## W in Im-3m
r2SCAN results
density of electronic states g(E) within roughly 0.2 eV on either side of the Fermi level: 0.397 states/eV per atom
mean Fermi velocity ⟨v_F⟩: 8.509 10⁵ m/s
direction-averaged ω_p: 7.520 eV
direction-averaged ρλ: 8.885 10⁻¹⁶ Ω m²
experiment: plasma energy 6.4 eV; W (Im-3m): product of resistivity and mean free path 10.1 10⁻¹⁶ Ω m² (film, by Fuchs' model, Fuchs-Sondheimer fit of resistivity against thickness)

## Sr₂Ag in Pnnm, at 4 GPa
AM05 results
density of electronic states g(E) within roughly 0.2 eV on either side of the Fermi level: 0.732 states/eV per atom

## Pt₅Au in P4/mmm, (001) in-plane biaxial strain of -2.4%
HSE06 results
density of electronic states g(E) within roughly 0.2 eV on either side of the Fermi level: 0.985 states/eV per atom
half-trace of the in-plane stress tensor (compression negative): -4.273 GPa

## PtCu in Pmma
HSE06 results
density of electronic states g(E) within roughly 0.2 eV on either side of the Fermi level: 0.333 states/eV per atom
mean Fermi velocity ⟨v_F⟩: 6.977 10⁵ m/s

## Nb₅Ga in P2/m, uniaxial strain ∥ [100]: +0.75%
PBEsol results
remark: doubtful: it relaxed to a cell whose proportions differ from the given one's by over 8%
density of electronic states g(E) within roughly 0.2 eV on either side of the Fermi level: 0.849 states/eV per atom
E_strain: 0.361 meV/atom
uniaxial normal stress (compression negative): 1.053 GPa

## Ba₃MgAg₂ in P4/mmm
r2SCAN results
density of electronic states g(E) within roughly 0.2 eV on either side of the Fermi level: 0.972 states/eV per atom
direction-averaged ω_p: 3.591 eV
ħω_p,ab: 3.556 eV
ħω_p,c: 3.659 eV
direction-averaged ρλ: 19.51 10⁻¹⁶ Ω m²
ρλ figure of merit for basal-plane transport: 19.10 10⁻¹⁶ Ω m²

## Sc₃NiCu₂ in Cmmm, ε_biax = +3% in the (001) plane, all other strains zero
LDA results
density of electronic states g(E) within roughly 0.2 eV on either side of the Fermi level: 0.749 states/eV per atom

## MoCo₂Al₃ in P4/mmm
PBEsol results
density of electronic states g(E) within roughly 0.2 eV on either side of the Fermi level: 0.755 states/eV per atom